When Fe3TiSi2 (space group P-3m1) is calculated with hybrid DFT (HSE06), the calculated band gap E_g is 1.5 eV. When Zr2AgAl3 (space group R-3m) is calculated with DFT (LDA), the average DOS within approximately ±0.2 eV of the Fermi level is 0.863 states/eV per atom. We ran HSE06+D3(BJ) on Sb2Se3 (space group P-3m1) and found that its average volume per atom is 26 Å^3/atom. Measurements on Sb2Se3 (Pnma) find a volume of 26.92 Å³/atom (diffraction). We ran DD-r²SCANH on CaTlSbBr2Cl4 (space group C2) (-3% [001] uniaxial strain) and found that its calculated minimum direct band gap is 4.894 eV. We ran DFT (PBEsol) on Li2GeI4 (space group C2/m) (remark: doubtful) and found that its orientationally averaged effective hole mass (harmonic average) is 0.920 m_e. When KN3 (space group R-3m) is calculated with DFT (r2SCAN) (remark: without LO-TO splitting), the highest Γ-point phonon frequency is 2226 cm^-1. Experimentally, KN3 (I4/mcm) has a highest zone-centre phonon of 2030 cm⁻¹ (powder, IR spectroscopy). When BaSnO3 (space group C2/m) (in the PbSnO3 lattice) is calculated with rVV10, the frequency of the lowest Γ-point optical mode (negative values denote imaginary frequencies) is 56.48 cm^-1. When Ga5N2PSbAs (space group Cm) is calculated with PET-MAD-S 1.6 (machine-learned potential) (remark: without LO-TO splitting), the highest Γ-point phonon frequency is 549 cm^-1. When Ga3Al2Bi5 (space group C2) is calculated with DFT (r2SCAN), the formation energy is 0.0 eV/atom. When PbGeSi4 (space group Cm) is calculated with hybrid DFT (HSE06), the max. Γ phonon freq. (computed cell) is 510.4 cm^-1. When IrPt3 (space group P4/mmm) is calculated with N12-SX, the calculated band gap E_g is 0.0 eV. When Ba3HfZrTiO9 (space group P3m1) is calculated with DFT (LDA), the calculated minimum direct band gap is 2.736 eV. We ran HISS on Ni9Ga2Ge (space group P-3m1) and found that its net magnetic moment μ is 0.3 Bohr magnetons per atom. When Y2Cu2GeSn (space group P3m1) is calculated with DFT (LDA), the formation energy is -0.7 eV/atom. When Au2Mn (space group C2/m) is calculated with PBEsol+DMFT, the calculated band gap E_g is 0.0 eV. We ran DFT (r2SCAN) on YFe2SiP (space group I4mm) and found that its formation energy is -0.7 eV/atom. When BaHBrCl (space group Pm) (-0.5% biaxial strain parallel to (001)) is calculated with sX-LDA, the calculated minimum direct band gap is 5.787 eV. We ran GFN1-xTB (tight binding) on Sn3SiGe4 (space group Amm2) (+0.5% biaxial strain in the (100) plane) and found that its total energy per atom referenced to zero strain is 0.346 meV atom⁻¹ and its average in-plane stress (tensile positive) is 0.473 GPa. When Ti3Zn2Cd (space group Cmmm) (in the Ti3Zn2Ga lattice) is calculated with PBEsol+DMFT, the largest long-lived d-shell local moment in the paramagnetic state is 0.485 μB, the highest instantaneous on-site magnetic moment of the d electrons is 1.787 μB and the quasiparticle mass renormalization is 1.521. We ran optB88-vdW on IrPt2 (space group P-3m1) and found that its basal-plane ρλ is 4.422 10⁻¹⁶ Ω m² and its ρ × λ parallel to the c axis is 4.478 10⁻¹⁶ Ω m². When Sr2SeH2 (space group I4/mmm) ([110], [001] shear strain component = +2.25%) is calculated with DFT (r2SCAN), the ε(0) is 12. We ran SevenNet-l3i5 (machine-learned potential) on TaTiZn4 (space group Pmmm) and found that its formation energy is -0.1 eV/atom. We ran r²SCAN+D3(BJ) on MgRh5 (space group P-62m) (-1% biaxial strain parallel to (0001)) and found that its average volume per atom is 14 Å^3/atom. When Ti6C (space group P-31m) is calculated with DFT (LDA), the average DOS within approximately ±0.2 eV of the Fermi level is 0.979 states/eV per atom.